Benchmark for PdTl2 (I4/mcm)

Superconducting temperature: calculated: anisotropic Eliashberg theory in PBEsol 0.9 K; isotropic Eliashberg theory in PBEsol 0.8 K | expt.: 1.32 K (C16)
Volume: calculated: DFT (PBE) 23.34 Å³/atom; r²SCAN+rVV10 21.96 Å³/atom; PET-OMat-S (machine-learned potential) 23.7 Å³/atom; DFT (PBEsol) 21.68 Å³/atom; r2SCAN meta-GGA 22.54 Å³/atom | expt.: 21.58 Å³/atom (diffraction)
Lattice constant a: calculated: r2SCAN meta-GGA 6.79 Å | expt.: 6.712 Å (diffraction)
Band gap: calculated: HSEsol+SOC 0.00 eV; DFT (PBEsol) 0.00 eV; DFT (PBE) 0.00 eV; HSE06 hybrid DFT 0.00 eV; r²SCAN+rVV10 0.00 eV; SG4 0.00 eV; r2SCAN meta-GGA 0.00 eV; r²SCAN+SOC 0.00 eV; PBEsol+DMFT 0.00 eV | expt.: 0 eV (C16, a metal, no gap)
Lattice constant c: calculated: r2SCAN meta-GGA 5.849 Å | expt.: 5.748 Å (diffraction)